{"formula": "CoSc7Cl12", "sg": "R-3", "xc": "r²SCAN+rVV10", "bulk modulus B0 [GPa]": 31}
{"formula": "monoclinic LiYO2", "sg": "P21/c", "xc": "r²SCAN", "volume [Å³/atom]": 13.0, "measured": "volume 12.87 Å³/atom (diffraction)"}
{"formula": "Li4YP2", "sg": "R-3m", "xc": "r²SCAN+D4", "bulk modulus B0 [GPa]": 59}
{"formula": "RaZrO3", "sg": "Pm-3m", "xc": "r²SCAN", "magnetization M [μB per atom]": 0.00}
{"formula": "Mg2AsN3", "sg": "Cmc21", "xc": "a calculation of effective masses (r²SCAN on HSE06's structure, without spin-orbit coupling)", "vertical energy spacing from the valence band edge to the next band below [eV]": 0.00}
{"formula": "CaAc2Ge2", "sg": "P4/mbm", "case": "(310) surface plane", "xc": "r²SCAN+rVV10", "surface formation energy [J m-2]": 1.10}
{"formula": "calcite-type nickelous carbonate", "case": "temperature: 300", "xc": "Boltzmann equation in the hybrid HSE06", "phonon ⟨Γ/ω⟩ at 300 K (HSE06, BTE) [%]": 1.00, "fractional contribution of the wave-like channel to κph at T = 300 K (BTE, HSE06 force constants) [%]": 2.10}
{"formula": "CoGa", "sg": "P21", "case": "(201) surface plane", "xc": "r²SCAN", "electron work function [eV]": 4.52}
{"formula": "Ti4Ni4Si7", "sg": "I4/mmm", "case": "(501) surface, no spin", "xc": "r²SCAN", "electron work function [eV]": 4.42}
{"formula": "stannum indium sulfide", "sg": "R3m", "case": "temperature: 600, carriers: holes, doping: 19", "xc": "r²SCAN's bands with HSE06's correction to the gap (with spin-orbit coupling)", "bandgap calculated with spin–orbit coupling (SOC) [eV]": 1.33, "measured": "In4SnS8 (Fd-3m): band gap 2.0 eV (approximate)"}
{"formula": "HfZrO4", "sg": "P-4m2", "xc": "an optimally tuned hybrid (PBE-based, with a spin-orbit correction)", "calculated band gap indirectness (E_dir − Eg) from the optimally tuned hybrid [eV]": 0.08}
{"formula": "MoAlSi", "sg": "P3212", "xc": "r²SCAN, from the Fermi surface", "mean intraband plasma frequency [eV]": 2.98}
{"formula": "CuSnON", "sg": "Pmc21", "case": "temperature: 300, mass of: Sn, mass: 72.6", "xc": "Boltzmann equation in the hybrid HSE06, with Sn's mass set to 72.6", "⟨κl⟩ (300 K, BTE, HSE06, one element assigned a different mass) [W/(m·K)]": 9.51, "largest eigenvalue of the κl tensor at 300 K (Peierls–Boltzmann equation, HSE06, mass of one species rescaled) [W/(m·K)]": 10.83, "smallest principal value of the HSE06 BTE lattice thermal conductivity tensor at 300 K with the mass of one element artificially altered [W/(m·K)]": 7.09, "κL,max/κL,min at 300 K (HSE06 phonon BTE, mass of one element altered)": 1.53, "mean lattice thermal conductivity κl at 300 K from HSE06 Boltzmann transport, with all elements monoisotopic and one assigned a different mass [W/(m·K)]": 9.72, "phonon ⟨Γ/ω⟩ at 300 K (HSE06, BTE, modified mass for one element) [%]": 1.51}
{"formula": "orthorhombic magnesium germanium nitride", "xc": "phonons at Γ and the response to a field (r²SCAN+rVV10)", "static dielectric constant used in AMSET": 8.6, "effective polar-optical-phonon (POP) energy [meV]": 94}
{"formula": "BaY2MgO5", "sg": "Immm", "xc": "HSE06 with spin-orbit coupling where it matters, over all directions", "me* [m_e]": 0.74}
{"formula": "luzonite Ga3AlAs4", "sg": "P-43m", "xc": "HSE", "calculated band gap [eV]": 1.66, "measured": "Ga0.75Al0.25As (alloy, F-43m): band gap 1.81 eV (film, 300 K, direct, reflectivity)"}
{"formula": "LaRhS3", "sg": "Pnma", "xc": "a fit to the RPA's screening (on r²SCAN's bands)", "screening wavenumber [Å⁻¹]": 1.37}
{"formula": "Th2CN", "sg": "R-3m", "xc": "r²SCAN, from the optical spectrum", "intraband plasma frequency [eV]": 4.85}
{"formula": "Y3SnN", "sg": "Pm-3m", "xc": "r²SCAN", "volume [Å³/atom]": 22.0}
{"formula": "La2SiP", "sg": "Cmcm", "xc": "r²SCAN+rVV10", "formation enthalpy [eV/atom]": -1.31}
{"formula": "Cs3Mn3V4O16", "sg": "P-1", "xc": "Boltzmann equation in r²SCAN+U", "remark": "without scattering by spins", "κ_lat anisotropy ratio (max/min) at 300 K from BTE calculations using r2SCAN with a Hubbard U correction": 3.38, "r2SCAN+U BTE phonon thermal conductivity κph in the direction of poorest heat conduction at 300 K [W/(m·K)]": 0.38, "average lattice thermal conductivity at 300 K (r2SCAN+U) [W/(m·K)]": 0.865}
{"formula": "Y2Co2Zn", "sg": "Immm", "case": "wavelength: 555, thickness: 200", "xc": "PBEsol, for the best-conducting or the mean polarisation", "remark": "above a zero of ε1 at 0.47 eV that is too damped to count", "Epl of the lowest plasmon mode (best-conducting or average polarization) [eV]": 12.99}
{"formula": "chalcopyrite magnesium germanium diphosphide", "xc": "DD-RSH-CAM with spin-orbit coupling", "calculated band gap [eV]": 2.22, "measured": "MgGeP2 (sphalerite, F-43m): band gap 2.0 eV"}
{"formula": "lutetium scandium oxide", "sg": "P63cm", "xc": "r²SCAN", "a-axis lattice thermal conductivity at 300 K (r2SCAN, phonon BTE) [W/(m·K)]": 9.25, "BTE-calculated b-direction phonon thermal conductivity κph at 300 K in r2SCAN [W/(m·K)]": 9.25, "r2SCAN BTE lattice thermal conductivity along c at 300 K [W/(m·K)]": 8.69, "MFP below which phonons contribute 50% of κ_lat at 300 K (r²SCAN, BTE) [nm]": 59.2, "isotopically pure average lattice thermal conductivity at 300 K (r2SCAN, BTE) [W/(m·K)]": 9.07, "4-phonon to total scattering rate ratio for heat-carrying modes (phonon BTE, r2SCAN, 300 K) [%]": 7.1, "measured": "LuScO3 (cubic sesquioxide, Ia-3): thermal conductivity 3.9 W/(m K) (single crystal, undoped)"}
{"formula": "CaMg14FeO16", "sg": "Pmmm", "xc": "Boltzmann equation in r²SCAN+U", "remark": "without scattering by spins", "κ_lat anisotropy ratio (max/min) at 300 K from BTE calculations using r2SCAN with a Hubbard U correction": 1.08, "r2SCAN+U BTE phonon thermal conductivity κph in the direction of poorest heat conduction at 300 K [W/(m·K)]": 20.20, "average lattice thermal conductivity at 300 K (r2SCAN+U) [W/(m·K)]": 21.16}
{"formula": "Pb3ZrTi2O9", "sg": "Pmm2", "xc": "r²SCAN", "bulk modulus B0 [GPa]": 91}
{"formula": "Gd2H4S", "sg": "R-3m", "xc": "HSE", "calculated band gap [eV]": 2.02}
{"formula": "ScTi4N5", "sg": "R-3m", "xc": "r²SCAN", "ρ_calc [g/cc]": 5.20, "ΔE vs. competing phases [meV/atom]": 3, "cohesive energy per atom [eV/atom]": 6.65, "D(EF) [per eV per atom]": 0.38}
{"formula": "LaPdIn2", "sg": "Cmcm", "xc": "r²SCAN", "electrical resistivity of a square nanowire 8 nm wide at 300 K (r2SCAN, with any SOC correction) [μΩ-cm]": 87.0, "electron transport relaxation time τtr at 300 K (Drude model, r2SCAN, incl. any SOC correction) [fs]": 5.8, "phonon-limited resistivity at 77 K from the Ziman formula (r2SCAN, including any spin-orbit correction) [μΩ-cm]": 16.77, "Drude plasma frequency from r2SCAN, SOC-corrected where applicable [eV]": 3.27, "r2SCAN phonon-limited temperature coefficient of resistivity α at 300 K with any correction for spin-orbit coupling [% per K]": 0.343, "ratio of worst-direction to best-direction resistivity in r2SCAN, after any SOC correction": 1.18}
{"formula": "HgBi2", "sg": "P-3m1", "xc": "HSE06, intrinsic part, bands filled at 300 K", "intrinsic spin Hall conductivity calculated with HSE06 [ħ/e S/cm]": 979, "SHC for spin along the spin-current direction (HSE06) [ħ/e S/cm]": 181}
{"formula": "HfNF", "sg": "P21/c", "xc": "HSE", "calculated band gap [eV]": 3.67}
{"formula": "Al2V4O9", "sg": "P-3c1", "xc": "r²SCAN with independent particles and HSE06's gap, at long wavelengths", "static birefringence Δn (IPA)": 0.526, "independent-particle refractive index in the long-wavelength limit": 2.50}